Cs2TaSI5 (I4mm) was studied in DFT (LDA), where its formation energy equals -1.4 eV/atom.
Li2SiTe3 (Cc) was studied in r2SCAN+D3(BJ)-ATM (remark: doubtful: it includes the strain energy of another functional's geometry), where its formation energy equals -0.6 eV/atom.
Within optB88-vdW, intermetallic Ta6PtAg (Pm-3) is found to have a formation energy of -0.1 eV/atom.
Within r2SCAN+D3(BJ)-ATM, LaIn2O4I (P4/mmm) is found to have a formation energy of -2.0 eV/atom.
Within r2SCAN+D3(BJ)-ATM, Cu2InGaS4 (copper indium gallium sulfide) (I-42m) is found to have a formation energy of -0.7 eV/atom.
Within PET-MAD-S 1.6 (machine-learned potential), intermetallic PtPd2In3 (P4/mmm) is found to have a formation energy of -0.5 eV/atom.
intermetallic BaScGa (P4/nmm) was studied in revTPSS, where its formation energy equals -0.4 eV/atom.
CaGaPO (P3m1) was studied in DFT (PBEsol), where its formation energy equals -1.7 eV/atom.
intermetallic Ta2CrMn3 (R-3m) was studied in DFT (r2SCAN) (remark: doubtful), where its formation energy equals -0.1 eV/atom.
Sc3SnO (scandium tin oxide) (Pm-3m) was studied in DFT (PBEsol), where its formation energy equals -1.6 eV/atom.
Within hybrid DFT (HSE06), intermetallic TaPt (P4/mmm) (remark: doubtful: it includes the strain energy of another functional's geometry) is found to have a formation energy of -0.8 eV/atom.
Sc3IrGa2AlGe2 (Amm2) was studied in hybrid DFT (HSE06), where its formation energy equals -0.9 eV/atom.
In2Al5P7 (indium aluminum phosphide) (I-4m2) was studied in PET-OMat-S+D3(BJ) (machine-learned potential), where its formation energy equals -0.5 eV/atom.
As measured, CdAl2O4 (Fd-3m) has a formation enthalpy of -1917 kJ/mol (298 K, Kubaschewski's thermochemical tables). Within RPA@r2SCAN, spinel cadmium aluminate (Fd-3m) is found to have a formation energy of -2.8 eV/atom.
Within vdW-DF-cx, SrScSn (P4/nmm) is found to have a formation energy of -0.6 eV/atom.
Experimentally, Ti2N (P42/mnm) has a formation enthalpy of -397.4 kJ/mol (handbook value quoted as experimental). Ti2N (dititanium nitride) (Pmmn) was studied in DFT (PBEsol), where its formation energy equals -1.4 eV/atom.